Simulation summary

1. chalcopyrite AlAgTe2: MN12-SX calculated E_g 2.13 eV; vs observed: band gap = 2.35 eV
2. TaHf2C2N (I4mm): HSE (remark: doubtful: it includes the strain energy of another functional's geometry) E_form -1.22 eV/atom
3. PtBaAs2O8 (C2/m): TPSSh calculated minimum direct band gap 2.867 eV
4. Al3Co4Si (Im-3m): r²SCAN V/N 11.0 A^3/atom
5. Cu3V (Pm-3m): HSE E_form 0.05 eV/atom
6. Sc2S (P-3m1), in the Sc2Se lattice: HSE mean density of states in a window of roughly ±0.2 eV centred on E_F 0.849 states/eV per atom, ⟨v_F⟩ 3.207 10⁵ m/s
7. Ir3Ru3V2 (P-6m2): PET-MAD-S 1.6 (machine-learned potential) elastic stiffness coefficient c44 108.4 GPa, Poisson's ratio ν_H in the Hill approximation 0.285, longitudinal sound velocity v_l (polycrystalline) 5.338 km/s, polycrystalline shear wave velocity 2.928 km/s, Debye temperature (elastic) 406.6 K
8. Sr6AlFeO2 (Fm-3m), -1.5% uniaxial strain along [111]: MACE-MPA-0 (machine-learned potential) (remark: without LO-TO splitting) top zone-centre optical mode 257 cm-1